[r2SCAN] NbO-type molybdenum mononitride(111) surface: surface energy = 2.19 J/m²
[r2SCAN+rVV10] monoclinic ferric arsenate in P2₁/c, #14: energy of formation = -1.50 eV per atom [measured: formation enthalpy -899 kJ/mol (298.15 K, calorimetry)]